First-principles data

Within r²SCAN, Ca6Fe2Li2N5 (No. 12) is found to have a formation energy per atom of -0.74 eV/atom. Within r²SCAN, Na2MgC4 (P42/nnm) is found to have a magnetic moment of 0.00 Bohr magnetons per atom. Within r2SCAN+rVV10, chlorine trifluoride (No. 62) is found to have a magnetic moment of 0.00 Bohr magnetons per atom. Within r²SCAN, AlKS4Si (No. 82) is found to have a magnetic moment of 0.00 Bohr magnetons per atom. Within r²SCAN, CsCuSe4 (No. 2) is found to have a ρ_calc of 4.50 g/cm³, a ΔE vs. competing phases of 9 meV atom⁻¹ and a cohesive energy per atom of 2.95 eV/atom. nickel(IV) fluoride (No. 64) (spin-restricted) was studied in r²SCAN, where its formation energy per atom equals -1.51 eV/atom. Experimentally, B2Eu3O6 (R-3c) has a volume of 13.54 Å³/atom (diffraction). B2Eu3O6 (No. 12) was studied in r²SCAN, where its atomic volume equals 13.0 Å3/atom. strontium zirconium selenide (No. 62) was studied in r2SCAN+rVV10, where its magnetic moment equals 0.00 Bohr magnetons per atom.